Simulation summary

At the HISS level, Nb2CSb (space group P63/mmc) (on the lattice of Hf2CSb) shows a computed band gap of 0.0 eV.
According to HSE06, InLaGe2 (space group P-3m1) has a computed band gap of 0.0 eV.
At the GGA-PBEsol level, Ta2TiSiC4 (space group P3m1) shows a computed band gap of 0.0 eV.
According to HSE06, Ba2PBr (space group R-3m) (lattice fixed to that of Ba2PCl) has a computed band gap of 1.7 eV.
According to TASK, LiIBr2 (space group P63/mmc) (+2% [1-100] uniaxial strain) has a computed band gap of 1.5 eV.
At the LAK level, Ge3Si (space group R-3m) shows a computed band gap of 1.0 eV.
According to HSE06, GaZn2SrGe (space group Fmm2) has a computed band gap of 0.0 eV.
At the r²SCAN level, M'-type yttrium tantalate (-1.5% biaxial strain parallel to (010)) shows a computed band gap of 4.6 eV. In the lab, YTaO4 (P2/c) shows an optical gap of 5.1 eV (at an unstated temperature, from absorption and luminescence, on a powder).
According to HSE06, ZnMoNbTi (space group P4mm) (-3% [001] uniaxial strain) has a computed band gap of 0.0 eV.
According to HISS, Rb2ZrClI3Br2 (space group Cm) has a computed band gap of 3.3 eV.
At the PBEsol0+SOC level, M-fergusonite lutetium niobate (-1% biaxial strain parallel to (001)) shows a computed band gap of 5.9 eV.
According to r²SCANh, Zn4Cd4S5Se3 (space group P3m1) (lattice fixed to that of Mg4Zn4S5Se3) has a computed band gap of 1.8 eV.
According to evGW@r²SCAN, RbCdTlCl6 (space group P312) has a computed band gap of 5.7 eV.
At the optB88-vdW level, MgSnSe2 (space group P-3m1) (on the lattice of MgGeSe2) shows a computed band gap of 0.3 eV.
At the HSE06+D3 level, InSiS3 (space group P-31m) (-0.5% biaxial strain parallel to (0001)) shows a computed band gap of 2.4 eV.
According to vdW-DF2, CaSrCs2Br6 (space group Fm-3m) has a computed band gap of 4.0 eV.